1. B2 RuAl (space group Pm-3m), +1% biaxial strain in the (110) plane: HSE electronic density of states near the Fermi level (within about 0.2 eV) 0.641 states/eV per atom, Fermi velocity averaged over the Fermi surface 6.602 10⁵ m/s
2. fct FePt, external pressure of 12 GPa: r²SCAN electronic density of states near the Fermi level (within about 0.2 eV) 0.569 states/eV per atom, Fermi velocity averaged over the Fermi surface 5.731 10⁵ m/s, electron spin polarization in an energy window around EF -52.52 %, maximum local spin moment 3.224 μ_B [measured: FePt (P4/mmm): ordered moment 2.8 μB (for Fe, by neutron diffraction, on a bulk sample)]
3. HfAgIn (space group P63/mmc): r²SCAN+SOC electronic density of states near the Fermi level (within about 0.2 eV) 0.687 states/eV per atom
4. BaLi2AlS4 (space group I222): PBEsol+D3(BJ) electronic density of states near the Fermi level (within about 0.2 eV) 1.008 states/eV per atom
5. FeB (space group Cmcm): r²SCAN electronic density of states near the Fermi level (within about 0.2 eV) 0.469 states/eV per atom, Fermi velocity averaged over the Fermi surface 3.872 10⁵ m/s, electron spin polarization in an energy window around EF -48.77 %, maximum local spin moment 2.052 μ_B [measured: FeB (Pnma): ordered moment 1.1 μB (for Fe, 4 K, magnetisation)]
6. SrPtGe3 (space group I4mm), external pressure of 5 GPa: r²SCAN electronic density of states near the Fermi level (within about 0.2 eV) 0.305 states/eV per atom
7. Co2NbSi2 (space group I4/mmm): LDA (VWN) electronic density of states near the Fermi level (within about 0.2 eV) 0.510 states/eV per atom
8. TaMnTe4 (space group P2/m): vdW-DF-cx electronic density of states near the Fermi level (within about 0.2 eV) 0.531 states/eV per atom, electron spin polarization in an energy window around EF 22.21 %, maximum local spin moment 3.691 μ_B